| compound | space group | system | functional | remark | result | measured |
|---|---|---|---|---|---|---|
| NbW2CN2 | C2 | (100) surface, 12.1 Å film | r2SCAN | - | DOS near EF (about ±0.2 eV) 0.336 states/eV per atom | - |
| BiSbSe2Te | R-3m | ultrathin sheet, thickness 1 layer | HSE06@PBE | - | ionization potential 5.8 eV | - |
| LaYAl2O6 | Imm2 | neutral Y vacancy, 40-atom cell | WC | - | total spin magnetic moment of the cell 2.998 μ_B; maximum spin magnetic moment on a single atom 0.367 μ_B | - |
| Mo2S2SeTe | P3m1 | neutral selenium-on-tellurium antisite, 24 atoms per supercell | PBE+D3(BJ) | - | average nearest-neighbor outward relaxation at the defect site -0.028 Å; displacement d_max of the most displaced host atom 0.028 Å | - |
| BaCu2As2 | I4/mmm | (100) surface, 6.3 Å film | PET-MAD-S 1.6 (machine-learned potential) | - | E_surf 0.9 J/m² | - |
| GaO4ScZn | R3m | - | PBEsol | - | a-axis length 3.274 Å; c lattice constant 25.51 Å | - |
| CoNiSi4 | R-3m | neutral cobalt self-interstitial, 24 atoms per supercell | PBE | - | DOS near EF (about ±0.4 eV) 0.217 states/eV per atom | - |
| GeN2OSi | Cm | - | MACE-MPA-0+D3(BJ) (machine-learned potential) | - | volume 13 Å3/atom | - |
| NiAl | R-3m | (11-20) surface, 8.1 Å film | EAM (force field) | - | E_surf 1.7 J/m² | - |
| CaF2HfO2 | R3m | (11-20) surface, film 5.5 angstroms in thickness | LDA | - | ionization potential 7.3 eV | - |
| Ti5C2N3 | C2/m | O substituting for C, 1 in 6 | MACE-MPA-0 (machine-learned potential) | - | substitution energy -3.5 eV | - |
| SSeSn3Te | P3m1 | neutral selenium self-interstitial, relative to the pure elements, supercell of 24 atoms | PBEsol | - | E_f 2.2 eV | - |
| GeSeSnTe | R3m | - | r2SCAN | - | effective mass of electrons 0.24 m_e | - |
| SnTi2Zn | Pmmm | neutral vacancy on the tin sublattice, relative to the pure elements, supercell of 32 atoms | PET-OMAD-S (machine-learned potential) | - | E_f 2.1 eV | - |
| GeSiTi | Fdd2 | (110) surface, film 8.5 angstroms in thickness | PBEsol | - | E_surf 1.8 J/m² | - |
| O4SiSn | Cmmm | - | PBE | - | theoretical band gap Eg 1.8 eV | - |
| zircon-type LuO4P | - | - | PBEsol | - | a-axis length 6.795 Å; c lattice constant 5.951 Å | a = 6.783, c = 5.947 Å (diffraction) |
| CuPt-type AlInP2 | - | (11-20) surface, film 10.1 angstroms in thickness | HSE06@PBE | - | E_vac − E_CBM 4.1 eV | - |
| AsSbSe2Te | R3m | ultrathin sheet, 2 monolayers | HSE06@PBE | - | theoretical min. direct gap 0.791 eV | - |
| rocksalt GeTe | Fm-3m | (100) surface, film 18.0 angstroms in thickness | LDA | doubtful: the cells may differ in a second way, such as a distortion that only some of them made, so their differences needn't come from the stated change | E_vac − E_CBM 4.0 eV | GeTe (R3m): electron affinity = 4.2 eV (2e+20 carriers per cm³, from Al-Al2O3-GeTe junction, tunnelling) |
| Al3Zn2 | Immm | - | optB88-vdW | doubtful: it includes the strain energy of another functional's geometry | formation enthalpy 0.0 eV/atom | - |
| AgGeTi | P-62m | - | PET-OMat-S (machine-learned potential) | - | bulk modulus B0 110 GPa | - |
| wurtzite ZnTe | P63mc | (11-20) surface, 6.5 Å film | LDA | doubtful: it includes the strain energy of another functional's geometry | E_surf 0.4 J/m² | ZnTe (F-43m): surface energy = 0.56 J/m² ((110) face, fracture energy, fracture experiments) |
| HfNbO4 | P21/c | (001) surface, film 5.3 angstroms in thickness | LDA | - | DOS near EF (about ±0.2 eV) 0.432 states/eV per atom | - |
| Au3Li2Rb | P-3m1 | - | PBE | doubtful: the cell and its end members may not have kept one structure | mixing energy relative to RbAu and LiAu in the Pm-3m structure 77.33 meV/atom | - |
| Ba2Mn2OSe2F2 | I4/mmm | (100) surface, 6.4 Å film | PBEsol | - | work function Φ 2.9 eV | - |
| PbSeSn4Te4 | I4mm | (100) surface, film 9.0 angstroms in thickness | PBE | - | average nearest-neighbour interatomic distance 2.965 Å; film thickness measured between the outermost atomic centers 7.438 Å; shortest interatomic distance d_min 2.776 Å | - |
| rutile-type F2Mn | - | neutral vacancy on the fluorine sublattice, 24-atom simulation cell, Mn-rich chemical potentials | PBE | - | E_f 1.8 eV | - |
| F6VZr | I4/mmm | neutral fluorine self-interstitial, relative to the pure elements, supercell of 32 atoms | RPBE | doubtful: it includes the strain energy of another functional's geometry | E_f -3.0 eV | - |
| B4MoW | R3m | neutral tungsten-on-molybdenum antisite, relative to the pure elements, supercell of 24 atoms | r2SCAN | doubtful: it includes the strain energy of another functional's geometry | E_f 0.3 eV | - |
| PbO-type FeTe | - | ultrathin sheet, 3 monolayers | PBE | - | DOS near EF (about ±0.2 eV) 0.649 states/eV per atom; spin polarization near EF 10.80 %; maximum spin magnetic moment on a single atom 1.979 μ_B | - |
| MoO8V2 | Cm | - | rVV10 | - | a-axis length 19.14 Å; unit cell dimension b 3.673 Å; c lattice constant 4.225 Å; mass per unit volume 3.643 g/cc; average nearest-neighbour interatomic distance 1.739 Å; lattice angle β of the conventional cell 90.01 deg | - |